Computed values

h-MgO in P63/mmc, -2.4% biaxial strain in the (11-20) plane / PET-OMat-S (machine-learned potential) / average volume per atom: 11 Å³/atom; vs experimental value: unstrained MgO (Fm-3m): volume = 9.35 Å³/atom (300 K, diffraction)
Ag₄PdCuSn₂ in Pm, no. 6 / DFT (PBEsol) / average volume per atom: 17 Å³/atom
HfZrO₄ in P4̄m2, no. 115 / DFT (r2SCAN) / average volume per atom: 11 Å³/atom
AuGaAl in F4̄3m, no. 216, (001)-plane biaxial strain: +3% / DFT (PBEsol) / average volume per atom: 19 Å³/atom
GaInO₃ in C2/m, no. 12, under 6 GPa / DFT (PBEsol) / average volume per atom: 11 Å³/atom; vs experimental value: GaInO3 (P63/mmc) at ambient pressure: volume = 11.42 Å³/atom (diffraction)
VCrSe₂ in C2/m, no. 12, uniaxially strained by -2.4% along [010] / DFT (PBE) / average volume per atom: 18 Å³/atom
WMo₃Te₈ in P6̄m2, no. 187 / rev-vdW-DF2 / average volume per atom: 25 Å³/atom
CdGeP₂ in R3m, no. 160 / PET-MAD-S 1.6 (machine-learned potential) / average volume per atom: 23 Å³/atom; vs experimental value: CdGeP2 (I-42d): volume = 22.15 Å³/atom (diffraction)
MnS in I4̄m2, no. 119 / DFT (PBE) / average volume per atom: 21 Å³/atom; vs experimental value: MnS (F-43m): volume = 21.95 Å³/atom (diffraction)
CoP in Pnma, no. 62 / PET-OMat-S (machine-learned potential) / average volume per atom: 11 Å³/atom; vs experimental value: volume = 11.66 Å³/atom (diffraction)
2H-WSe₂, (0001)-plane biaxial strain: -2% / GFN1-xTB (tight binding) / average volume per atom: 18 Å³/atom; vs experimental value: unstrained WSe2 (P63/mmc): volume = 20.15 Å³/atom (diffraction)
PbSn4Se5 in I4/mmm, +0.8% biaxial strain in the (001) plane / LAK / average volume per atom: 31 Å³/atom
In₄AlAs₅ in R3m, no. 160 / rev-vdW-DF2 / average volume per atom: 28 Å³/atom
ZnGa₂S₄ in Fd3̄m, no. 227 / PET-OMAD-S+D3(BJ) (machine-learned potential) / average volume per atom: 18 Å³/atom
W₃MoSe₅Te₃ in P3m1, no. 156, (0001)-plane biaxial strain: -1.5% / rev-vdW-DF2 / average volume per atom: 22 Å³/atom
hexagonal Co₂Ge in P6₃/mmc, no. 194, under 4.5 GPa / DFT (r2SCAN) / average volume per atom: 11 Å³/atom
Sr₂Hf₂O₅Te in I422, no. 97, under 4 GPa / DFT (PBEsol) / average volume per atom: 16 Å³/atom
Ba₂ZrTiO₆ in P4mm, no. 99, initial space group Cm / PET-OMAD-S (machine-learned potential) / average volume per atom: 14 Å³/atom
orthorhombic InS in Pnnm, no. 58, under 2 GPa / DFT (PBE) / average volume per atom: 23 Å³/atom; vs experimental value: InS (Pnnm) at ambient pressure: volume = 23.29 Å³/atom (diffraction)
Cr₆RuIrN₂ in P4/mmm, no. 123, (001)-plane biaxial strain: +1% / DFT (PBE) / average volume per atom: 11 Å³/atom
B2 PtTi in Pm-3m / MACE-MPA-0 (machine-learned potential) / average volume per atom: 16 Å³/atom; vs experimental value: volume = 16.26 Å³/atom (diffraction)
GeSiN₂O in P1, no. 1, P1 configuration, 71% heteroatomic pairs / DFT (PBEsol) / average volume per atom: 13 Å³/atom
zinc-blende BP in F-43m / r2SCAN+rVV10 / average volume per atom: 12 Å³/atom; vs experimental value: volume = 11.68 Å³/atom (diffraction)
Sr₂HfSnO₆ in I4/m, no. 87 / DFT (PBEsol) / average volume per atom: 13 Å³/atom